AgGaSSe [Pm], -2.25% biaxial strain in the (010) plane, other dimensions held; PBE+D3(BJ); mean biaxial stress (tension positive) -4.457 GPa
CoAuSb4 [C2/m]; SevenNet-l3i5 (machine-learned potential) (remark: doubtful: it includes the strain energy of another functional's geometry); ΔE$_f$ 0.04 eV atom⁻¹
Ti$_3$InN$_4$ [Pm$\bar{3}$m, cubic]; PBE; lowest zone-center optical phonon frequency (negative if imaginary) 127.0 cm⁻¹
Mg$_6$SSe$_4$Te [P3m1, trigonal]; PBEsol; calculated density 3.231 g/cm³; average nearest-neighbor distance 2.558 angstrom; lattice parameter a 4.217 angstrom; unit cell dimension c 20.74 angstrom; ⟨d$_{NN}$⟩ (Mg site, 4-fold coordination) 2.588 angstrom
Ag3AsS3 [C2/c]; r²SCAN; lattice parameter a 12.00 angstrom; cell length b 6.367 angstrom; unit cell dimension c 16.96 angstrom; calculated density 5.401 g/cm³; average nearest-neighbor distance 2.361 angstrom; β (conventional cell) 110.1 degrees; vs experimental value: a = 12.02, b = 6.262, c = 17.08 Å (structure refinement, on the paper's own axes), density 5.54 g/cm³ (xanthoconite)
SnSi [I2$_1$2$_1$2$_1$, orthorhombic]; PET-OMat-S (machine-learned potential); ΔE$_f$ 0.14 eV atom⁻¹
CuInI$_4$ [P2/m, monoclinic], under 1.5 GPa; PBE+D3(BJ); V/N 30.6 Å^3/atom
wurtzite magnesium sulfide [P6$_3$mc, hexagonal], +1.6% biaxial strain parallel to (0001); PET-OMat-S (machine-learned potential); strain energy 3.177 meV/atom; mean biaxial stress (tension positive) 1.375 GPa
ReSSe [R3m, rhombohedral]; LDA; density of states within about 0.2 eV of the Fermi energy 0.746 states/eV per atom; mean Fermi velocity ⟨v$_F$⟩ 3.275 10⁵ m/s
normal spinel magnesium orthostannate [Fd$\bar{3}$m, cubic]; r²SCAN; lowest zone-center optical phonon frequency (negative if imaginary) 156.5 cm⁻¹
CdSnO2 [P4/nmm]; r²SCAN; calculated smallest valence-to-conduction band gap at the same k-point 1.427 eV
Na$_8$IrPtO$_8$ [P4/m, tetragonal], +2.4% [110] uniaxial strain; PBEsol; V/N 13.4 Å^3/atom
InGaPAs [P$\bar{4}$m2, tetragonal]; PBEsol (remark: without LO-TO splitting); highest optical phonon frequency at Γ 339 cm⁻¹
δ′-Ti2N [I41/amd]; LAK; density of states within about 0.2 eV of the Fermi energy 0.400 states/eV per atom
PtPdNi2 [C2/m]; MACE-MPA-0 (machine-learned potential); ΔE$_f$ 0.00 eV atom⁻¹
Co$_3$BGe [I4/mcm, tetragonal]; PBE; largest local magnetic moment (spin contribution) 0.810 μB